First-principles data

Task: estimate the r2SCAN+D4 result for W3MoS8 in P-6m2.
Answer: bulk modulus 57 GPa

In the lab, Bi2Te3 (R-3m) shows a volume of 33.95 Å³/atom (diffraction).
Q: What does r2SCAN+D4 give for rhombohedral dibismuth tritelluride (NM calculation)?
A: The volume is 35.4 Å³ per atom.

Q: What does r²SCAN give for the (011) surface of Li2Ga2GeS6 in Fdd2?
A: The surface energy is 0.41 J/m².

Task: estimate the r²SCAN result for terbium orthotantalate (TbTaO4) in C2/c.
Answer: formation energy -3.57 eV per atom

Q: What does r²SCAN give for the (311) surface of Sn6Cu23 in Fm-3m?
A: The surface energy is 1.20 J/m².

Q: What does r²SCAN give for the (111) surface of ZrSi2-type LuGe2?
A: The work function is 4.02 eV.

Task: estimate the r2SCAN+rVV10 result for Ga4CdP4S in R3m.
Answer: formation energy -0.55 eV per atom

Task: estimate the r²SCAN result for the (102) surface of CoTaB in Pmmn.
Answer: adsorption energy of H by r2SCAN -1.03 eV

Task: estimate the r²SCAN result for Cd9Pd4Y11 in Cmmm.
Answer: calculated band gap 0.00 eV

Q: What does r²SCAN give for the (312) surface of Ni5GeSi in P4/mmm (no spin)?
A: The surface energy is 2.05 J/m².

Task: estimate the r2SCAN+rVV10 result for Sn4RhMg in I4/mcm.
Answer: net magnetic moment 0.00 μB per atom

Measurements on RhSbAs (P21/c) find a band gap of 0.4 eV (ceramic, 300 to 500 K, approximate thermal gap, sintered sample, resistivity vs temperature) and a band gap of 0.4 eV (ceramic, 300 to 500 K, thermal gap, approximate, resistivity vs temperature).
Task: estimate the HSE result for RhSbAs in P21/c.
Answer: calculated least direct gap 0.74 eV and calculated band gap with spin-orbit coupling 0.59 eV

Q: What does r²SCAN give for Ag32MoSc31 in Im-3m?
A: The density is 6.48 g/cm³, the energy above competing phases is 31 meV/atom, the cohesive energy is 3.71 eV/atom and the states at Fermi level is 0.72 per eV per atom.

Q: What does r²SCAN give for Ag5IrSc6 in Cmmm?
A: The net magnetic moment is 0.00 μB per atom.

Task: estimate the r²SCAN result for Ni4Zn3Si in P4/mmm.
Answer: volume 11.4 Å³ per atom

Task: estimate the r2SCAN+rVV10 result for the (100) surface of B2 GaRh in Pm-3m.
Answer: surface energy 1.86 J/m²

Q: What does r²SCAN give for Pd5Ca6 in Immm?
A: The density is 4.96 g/cm³, the energy above competing phases is 27 meV/atom, the cohesive energy is 3.63 eV/atom and the states at Fermi level is 0.36 per eV per atom.

Q: What does r2SCAN+U give for trinickel bis(arsenate) (Ni3(AsO4)2) in P21/c?
A: The shear modulus is 57 GPa and the Young's modulus is 144 GPa.

Experimentally, Bi (R-3m) has a density of 9747 kg/m³ and a cohesive energy of 210 kJ/mol, or 2.18 eV per atom (atomization enthalpy at 0 K).
Q: What does r²SCAN give for rhombohedral Bi in R-3m?
A: The density is 9.43 g/cm³, the cohesive energy is 2.28 eV/atom and the states at Fermi level is 0.088 per eV per atom.

Task: estimate the r²SCAN result for Ti6PtSb in Pm-3 (no spin).
Answer: formation energy -0.56 eV per atom

Task: estimate the r²SCAN result for the (211) surface of Zr4PdGa in P4/mcc.
Answer: work function 3.99 eV

Q: What does r²SCAN give for Ca3Ga3TaSi2O14 in P321?
A: The depth of the self-trapped electron's level is 1.91 eV, the electron self-trapping energy is 0.59 eV and the self-trapping energy of an electron on a metal or metalloid is 0.59 eV.

Q: What does HSE give for CdMg2S3 in Cmc21?
A: The calculated least direct gap is 3.74 eV.

Q: What does r²SCAN give for N at an interstitial site in NbTi3C2 in R-3m?
A: The binding energy of one added N atom is 4.43 eV, the volume that one added N atom takes up is 1.6 Å³ and the change of the cell's net moment with one N atom added is 0.00 μB.

Task: estimate the r²SCAN result for SmMg2Si2 in P4/mmm.
Answer: bulk modulus 74 GPa

Q: What does HSE give for chalcopyrite copper gallium ditelluride?
A: The complexity factor of the holes in HSE06 is 1.4, the hole mass in HSE06, in the lightest direction is 0.38 mₑ, the hole mass in HSE06, in the heaviest direction is 0.39 mₑ, the least vertical distance from the holes' band to the next, near its edge, in HSE06 is 0.02 eV, the assured complexity factor of the holes in HSE06 is 1.4 and the assured density-of-states mass of the holes in HSE06 is 0.48 mₑ.

Task: estimate the r²SCAN result for W2MoMn3B4 in Amm2 (remark: the magnetic order is undecided).
Answer: net magnetic moment 0.00 μB per atom

Q: What does r²SCAN give for Hf5ZrN6 in P3m1?
A: The density is 12.63 g/cm³, the energy above competing phases is 42 meV/atom, the cohesive energy is 7.41 eV/atom and the states at Fermi level is 0.30 per eV per atom.

Task: estimate the r2SCAN+rVV10 result for Mg2HgSe3 in Cc.
Answer: net magnetic moment 0.00 μB per atom

Task: estimate the HSE result for potassium monophosphide (KP) in P212121.
Answer: calculated band gap 1.77 eV

Task: estimate the r2SCAN+U result for VFe15Rb16F48 in Fmmm.
Answer: formation energy -2.80 eV per atom

Q: What does r²SCAN give for MoPm16Se7O48 in P-1?
A: The formation energy is -2.57 eV per atom.